Computed values

formula & space group & case & functional & remark & result & experimental value \\
\hline
monoclinic CuGaO$_6$Si$_2$ & #15 & - & MACE-MPA-0 (machine-learned potential) & - & formation energy -2.3 eV/atom & - \\
tetragonal ordered Al$_{0.75}$In$_{0.25}$ & #139 & +1% biaxial strain in the (001) plane & LDA & doubtful: the k-mesh, or the interpolation on it, may be too coarse; without LO-TO splitting & highest zone-center phonon frequency 252 cm-1 & - \\
tetragonal ordered CdS$_{0.5}$Te$_{0.5}$ & #115 & - & LAK & - & shear modulus (Hill average) 16.13 GPa; Young's modulus (Hill average) 43.18 GPa; elastic constant C11 77.44 GPa; elastic constant C12 22.97 GPa; elastic constant C13 38.53 GPa & - \\
Rh & Fm-3m & - & optB88-vdW & - & elastic constant C44 181.8 GPa & C44 = 184 GPa (fcc, 300 K) \\
rhombohedral AsGa$_4$P$_2$Sb & #160 & - & MACE-MPA-0 (machine-learned potential) & without LO-TO splitting & highest zone-center phonon frequency 350 cm-1 & - \\
W7Nb & P-4m2 & - & LAK & doubtful & density of states within about 0.2 eV of the Fermi level 0.458 states/eV per atom & - \\
FeBrCl & P4/nmm & - & PBE & - & density 4.257 g/cm³; mean distance to the nearest neighbour 2.775 Å; lattice constant a 4.558 Å; lattice constant c 6.427 Å; mean distance from the Fe site to its 8 nearest neighbours 2.789 Å & - \\
InGa3O6 & Cm & - & LDA & - & computed smallest direct gap 1.209 eV & In0.5Ga1.5O3 (alloy, monoclinic beta-Ga2O3 type (dominant), C2/m): band gap = 4.55 eV (film) \\
trigonal ordered Hf$_{0.5}$Zr$_{0.5}$Se$_2$ & #164 & +3.6% shear strain between [1-100] and [11-20] & PBE+D3(BJ) & - & mean distance to the nearest neighbour 2.662 Å; shortest distance from Zr to its first shell of neighbours 2.670 Å; longest distance from Zr to its first shell of neighbours 2.697 Å & - \\
ε-FeSi & #198 & -1% biaxial strain in the (111) plane & PBEsol & - & volume 11 Å³/atom & - \\
monoclinic ordered W$_{0.5}$Mo$_{0.5}$S$_2$ & #6 & +1.5% biaxial strain in the (001) plane & GFN1-xTB (tight binding) & - & computed band gap 1.2 eV & unstrained W0.5Mo0.5S2 (alloy, P63/mmc): band gap = 1.4 eV (photoluminescence at ambient conditions) \\
trigonal CN$_3$Nb$_4$ & #164 & - & r2SCAN+D3(BJ)-ATM & - & density of states within about 0.4 eV of the Fermi level 0.377 states/eV per atom; energy relative to the P-6m2 order -65.40 meV/atom & - \\